{"formula": "VTiHf2N2", "sg": "No. 6", "xc": "GGA-PBEsol", "volume per atom [Å³ per atom]": 13}
{"formula": "VAg3Se4", "sg": "No. 215", "xc": "HSE", "computed smallest direct gap [eV]": 1.794}
{"formula": "FrAgCu2Se2", "sg": "C2/m", "case": "+1% biaxial strain in the (010) plane", "xc": "GGA-PBEsol", "low-frequency dielectric constant": 8}
{"formula": "Ca3SiO", "sg": "Imma", "case": "-1% biaxial strain in the (001) plane", "xc": "r²SCAN", "volume per atom [Å³ per atom]": 20, "experiment": "unstrained Ca3SiO (Pnma): volume 20.98 Å³/atom (diffraction)"}
{"formula": "Sr2ZnPBi", "sg": "No. 11", "xc": "PET-OMAD-S+D3(BJ) (machine-learned potential)", "bulk elastic modulus [GPa]": 34}
{"formula": "alpha-tin(II) oxide", "sg": "No. 129", "case": "-3% uniaxial strain along [110], other dimensions held", "xc": "optB88-vdW", "lowest q = 0 optical phonon frequency ν_opt (minus sign if imaginary) [cm⁻¹]": 107.9}
{"formula": "Cu2AuPS4", "sg": "No. 121", "xc": "PET-OMAD-S+D3(BJ) (machine-learned potential)", "volume per atom [Å³ per atom]": 17}
{"formula": "HfV2S4Se2", "sg": "P-3m1", "xc": "vdW-DF", "net spin moment [μB/atom]": 0.2}
{"formula": "Cu2MgGeTe4", "sg": "No. 121", "case": "+3% biaxial strain in the (001) plane", "xc": "TASK", "computed smallest direct gap [eV]": 0.633}
{"formula": "AuSr2O2Br", "sg": "No. 166", "xc": "r²SCAN+D3(BJ)-ATM", "remark": "doubtful", "hole eff. mass (directional harmonic avg.) [m0]": 6.279}
{"formula": "C15 Pt2Na", "xc": "GGA-PBEsol", "remark": "doubtful", "density of electronic states g(E) within roughly 0.2 eV on either side of the Fermi level [states/eV per atom]": 0.400}
{"formula": "Bi2Ag3K3", "sg": "No. 166", "xc": "r²SCAN", "one-third of the trace of the high-frequency dielectric tensor": 9.052, "long-wavelength index of refraction (isotropic average)": 3.009}